[WC] ordered Mg₀.₇₅Cd₀.₂₅O (space group R3̄m): calculated direct gap Eg,dir = 2.363 eV
[AM05] chalcopyrite-type Sb₂SnZn: average volume per atom = 31.3 Å³ per atom
[PBEsol] Cs2RbInF6 (space group Fm-3m): calculated bandgap = 5.46 eV
[r2SCANh] 15R-ZnS (space group R3m): calculated direct gap Eg,dir = 3.451 eV; vs expt.: ZnS (F-43m): band gap = 3.7 eV (295 K, optical transmission)
[vdW-DF3-opt2] AuC₂GaNb₄ (space group P6̄m2): D(E) averaged from about 0.2 eV below to about 0.2 eV above EF = 0.389 states/eV per atom
[r2SCAN] HfNb3Ru2Zn2 (space group I4mm): density = 10.05 g/cm³, mean nearest-neighbor separation = 2.740 Å, a = 4.303 Å, c = 14.11 Å, mean interatomic distance between hafnium and its 8 nearest neighbouring atoms = 2.812 Å, mean interatomic distance between niobium and its 8 nearest neighbouring atoms = 2.773 Å
[HSE06] SeZn (space group P4₂/mnm): density = 4.918 g/cm³, mean nearest-neighbor separation = 2.445 Å, a = 6.939 Å, c = 4.049 Å, mean interatomic distance between zinc and its 4 nearest neighbouring atoms = 2.473 Å; vs expt.: SeZn (F-43m): density = 5.27 g/cm³ (300 K)
[PBEsol] SSe₂Y₂ (space group C2/m): directionally averaged hole effective mass (harmonic mean) = 0.519 m0, shear modulus (VRH average) = 30.63 GPa, Young's modulus (Voigt–Reuss–Hill average) = 75.45 GPa, isotropic Poisson ratio (VRH) = 0.232, vL (polycrystal) = 4.377 km s⁻¹
[r2SCAN] MgCd4Se2Te3 (space group R3m): minimum optical phonon frequency ω_min at the Γ point (imaginary modes negative) = 22.22 1/cm
[r2SCAN] α-P₂Zn (space group P4₃2₁2), under +3% shear between [001] and [100]: minimum optical phonon frequency ω_min at the Γ point (imaginary modes negative) = 60.01 1/cm, average electronic part of the relative permittivity = 9.031, direction-averaged n(0) = 3.005; vs expt.: unstrained P2Zn (P41212): refractive index = 3.28 (single crystal, at 632.8 nm, in the basal plane, 293 K)
[HSE06] IrMnNiPt (space group Pmmm) (remark: doubtful): minimum optical phonon frequency ω_min at the Γ point (imaginary modes negative) = 108.9 1/cm
[vdW-DF3-opt2] ZrTaSeTe3 (space group P3m1), +1% biaxial strain in the (0001) plane, other dimensions held: D(E) averaged from about 0.2 eV below to about 0.2 eV above EF = 0.531 states/eV per atom, energy difference ΔE with respect to the unstrained lattice = 1.574 meV per atom, average in-plane stress (σxx + σyy)/2 (tensile > 0) = 1.062 GPa
[MS2] ZnAl2S4 (space group P-42m): formation energy per atom = -1.11 eV atom⁻¹
[PBEsol] β-MoGe2 (space group I4/mmm): phonon-limited in-plane resistivity ρab at 300 K = 45.89 μΩ·cm, c-axis resistivity due to electron-phonon scattering at 300 K = 19.90 μΩ·cm, dimensionless electron–phonon coupling λel-ph = 0.201, electron mean free path at 300 K = 11.89 nm; vs expt.: MoGe2 (phase not stated): resistivity = 153 μΩ cm
[LDA] Al₂CaO₈Si₂ (space group P3̄): formation energy per atom = -3.36 eV atom⁻¹; vs expt.: Al2CaO8Si2 (anorthite, P-1): formation enthalpy = -1009.2 kcal/mol (298 K)
[LDA] MgMnSi (space group P4/nmm): net spin moment = 0.66 μB per atom
[HISS] AgBaSrZn (space group F4̄3m): elastic constant C44 = 14.15 GPa, isotropic Poisson ratio (VRH) = 0.255, vL (polycrystal) = 2.856 km s⁻¹, transverse acoustic velocity vT in polycrystalline form = 1.639 km s⁻¹, Debye characteristic temperature from elastic data = 168.3 K
[PET-OMat-S (machine-learned potential)] BeCd₃S₂Se₂ (space group R3m): minimum optical phonon frequency ω_min at the Γ point (imaginary modes negative) = 28.79 1/cm
[HSE06+D3(BJ)] B₂F₈V (space group C2/m) (remark: without LO-TO splitting): highest-frequency Γ mode without LO–TO splitting = 1263 1/cm
[HSE06] As₃Cs₄PSi₂ (space group Cm): B0 = 16 GPa
[PBE0] BGaP₂ (space group P4̄m2): calculated direct gap Eg,dir = 2.123 eV
[MACE-MPA-0 (machine-learned potential)] GeLaO₆Ta (space group P3̄1c): B0 = 136 GPa
[r2SCAN+D3(BJ)] HfSeTe (space group P3m1), at a pressure of 6 GPa: a = 3.715 Å, c = 18.34 Å, density = 8.751 g/cm³, mean nearest-neighbor separation = 2.717 Å, shortest Hf–neighbor distance in the first coordination shell = 2.624 Å, distance from Hf to its farthest first-shell neighbor = 2.831 Å
[SevenNet-l3i5 (machine-learned potential)] ordered Cd₀.₅Zn₀.₅S (space group Pmn2₁), constrained to the HgZnS₂ lattice (remark: without LO-TO splitting): highest-frequency Γ mode without LO–TO splitting = 290 1/cm